compound, space group, system, expt., theory, remark, total magnetic moment per atom [Bohr magnetons per atom]
Cs₂NpBr₆, "Fm3̄m, no. 225", -, -, PBEsol+SOC, not the ground state, 0.30
CrSCl, "Pmmn, no. 59", (001) plane strained biaxially by +1%, -, TASK, -, 1.00
Co₇Pt, "P6̄m2, no. 187", -, -, DFT-PBEsol, -, 1.46
ZrVSnSe₆, "P3m1, no. 156", -, -, DFT (LDA), -, 0.12
TiCl3, -, sheet, -, DFT (r2SCAN), -, 0.25
MnCu14Sn, P4/mmm, -, -, DFT (r2SCAN), -, 0.28
Ti₃IrCo₂, "P3̄m1, no. 164", +1% [11̄00] uniaxial strain, -, DFT (r2SCAN), -, 0.44
VPt₂Se₅Te, "P3m1, no. 156", -, -, r²SCAN+SOC, -, 0.16
LiIrF6, R-3m, -, -, DFT (LDA), -, 0.25
LaCoZn₃, "Pm3̄m, no. 221", 15 GPa, -, DFT (r2SCAN), -, 0.12
Fe₂Pd₃Pt₂Ni, "Amm2, no. 38", -1.5% [010] uniaxial strain, -, SOGGA, -, 0.96
VW₂Se₄Te₂, "P3m1, no. 156", in the unit cell of TaW₂Se₄Te₂, -, rVV10, -, 0.11
Mg₃HfTi₂Ag₆, "Cmmm, no. 65", "uniaxial ε_[100] = +2%, ε⊥ = 0", -, MS-PBEl, -, 0.26
CrFe₅Pt, "R3m, no. 160", in the unit cell of CrFe₅Ni, -, DFT (r2SCAN), doubtful, 1.87
Tl₂RhF₆, "Fm3̄m, no. 225", -2% [110] uniaxial strain, -, DFT (r2SCAN), -, 0.11
CrGeF₄, "C2/c, no. 15", 3 GPa, -, DFT (LDA), -, 0.67
CaCePd₂As₂, "Pmma, no. 51", -2.4% [001] uniaxial strain, -, DFT-PBEsol, -, 0.04
ZrMnO4, P21/c, at 3 GPa, -, DFT-PBEsol, -, 0.00
MnTeS₂, "R3̄m, no. 166", (0001) plane strained biaxially by -2%, -, r²SCAN-L, -, 0.50
CdCo₂AsP, "I4mm, no. 107", -, -, HISS, -, 0.32
C₄H₁₂Br₂CuN₂₀, "P4nc, no. 104", -, -, rVV10, -, 0.03
MoRu6Co3, P3m1, -, -, DFT (r2SCAN), -, 0.56
CrPt₆Sn, "P4/mmm, no. 123", in the unit cell of CrRh₆Sn, -, DFT (LDA), -, 0.34
RhO2, R-3m, on the lattice of CoO2, -, r²SCAN+D3(BJ), -, 0.33
Fe₃Sn₂, "R3̄m, no. 166", (0001) plane strained biaxially by +3%, "Fe3Sn2 (R-3m): net moment = 1.26 μB/atom (roughly, at 5 K, by magnetometry, on a single crystal)", DFT-PBEsol, -, 1.21
TaFeRh₆, "P4/mmm, no. 123", -, -, hybrid DFT (HSE06), -, 0.52
IrCo₃, "Imm2, no. 44", (001) plane strained biaxially by -0.8%, -, DFT (r2SCAN), -, 1.41
NiTa2Cl12, P-1, -3.6% uniaxial strain along [100], -, PBEsol+SOC, -, 0.13
Co₃Pt₂Al₃, "R3̄m, no. 166", in the unit cell of Co₃Pt₂Ni₃, -, SCAN+rVV10, -, 0.64
BaRuF₆, "R3̄m, no. 166", -, -, hybrid DFT (HSE06), -, 0.25
Ba2MnZnO2SeS, P3m1, -, -, DFT (r2SCAN), -, 0.62
Ca₂FePbO₆, "I4/m, no. 87", -, -, DFT-PBEsol, not the ground state, 0.26